Calculated properties

pyrite-type PtBi2 (Pa-3) / PBE / unit-cell edge length a: 6.840 Å; vs experimental value: a = 6.696 Å (cubic beta phase, single crystal, X-ray diffraction)